Calculations on rock-salt indium nitride with r²SCAN+rVV10 yield a theoretical band gap of 0.4 eV. As measured, InN (P63mc) has a band gap of 0.72 eV.
With HSE06@PBE, we obtain for a sheet of H2P2ZrO6 (P-3m1) (1 layer) a theoretical band gap of 6.4 eV.
With rev-vdW-DF2, we obtain for ScAuGe (P63mc) a theoretical band gap of 0.0 eV.
Calculations on monoclinic SnGeS3Se (C2/m, #12) with HSE06 yield a theoretical band gap of 0.8 eV.